Simulation summary

- Ta2Al3 (#12), (31-2) slab: DFT-r2SCAN surface energy 1.92 J/m2
- Sc2Co21B6 (Fm-3m), (111) surface: BEEF-vdW, on RPBE's structures adsorption energy of O by BEEF-vdW -0.75 eV
- Li4Ni3MnFe2W2O16 (#8): r²SCAN+U largest atomic moment 3.87 μB, magnetisation 0.04 T, lead of parallel spins over the best other order -21 meV per magnetic atom
- dhcp La (#194): r²SCAN+rVV10 elongation of the equilibrium shape 1.01, flatness of the equilibrium shape 1, share of the equilibrium shape on its main form of face 41 %, mean surface energy of the equilibrium shape 0.913 J/m², formation energy of a 5 nm particle 0.256 eV per atom, sphericity of the equilibrium shape 0.96
- KLi2As (#59): DD-r²SCANH with spin-orbit coupling theoretical band gap 2.01 eV
- Ba3Pd2Zn3 (#63): DFT-PBEsol volume 26.2 Å³/atom
- NiSn(BO3)2 (#148): DFT-r2SCAN density 5.19 g/cm³, energy above competing phases -26 meV/atom, cohesive energy 5.84 eV/atom
- Mg7InV8O16 (#2): DFT-HSE06 energy of formation -2.46 eV/atom
- GaGeO3 (#162), neutral Va(Ga) center: DFT-r2SCAN change of the net moment by a vacancy 1 μB
- Ta4CN (#12): DFT-r2SCAN adsorption energy of F by r2SCAN -1.965 eV
- half-Heusler YPtSb: r²SCAN+rVV10 volume 23.5 Å³/atom; vs experiment: volume 23.05 Å³/atom (diffraction)
- Sc2SbS (Pnma), (013) surface: r²SCAN+rVV10 work function 3.87 eV
- CaNiGe3 (I4mm): DFT-r2SCAN theoretical band gap 0.00 eV
- Ge2As2Se5 (#164): DD-RSH-CAM with spin-orbit coupling theoretical excess of the least direct gap over the band gap by DD-RSH-CAM 0.02 eV
- Y2IrGe (#11), (100) slab: DFT-r2SCAN work function 3.55 eV
- Y16ZnRu15O48 (#2): DFT-r2SCAN volume 11.4 Å³/atom
- LaGaTe2 (#11): DFT-HSE06 theoretical band gap 1.52 eV
- Zn2InPN4 (#31): DFT-HSE06 theoretical band gap 2.86 eV
- CrNi3Sb4 (P-3m1): DFT-r2SCAN theoretical band gap 0.00 eV
- CsTm2Cu3Se5 (#63): derived from HSE06, and from the study of doping limits (r²SCAN+rVV10, against HSE06's band edges) span between the two doping limits 0.65 eV
- YNi2Ge3 (I4/mmm), compare: mixture: LDA against the same mixture relaxed again energy in LDA above the mixture of its competing phases -16 meV per atom
- Zn2BeO3 (#36): DFT-r2SCAN electronic permittivity by r2SCAN 3.71
- CuPt7N16 (R-3): DFT-r2SCAN bulk modulus 282 GPa
- Mg12Zn11SnSe24 (#6): HSEsol net moment 0.00 μB/atom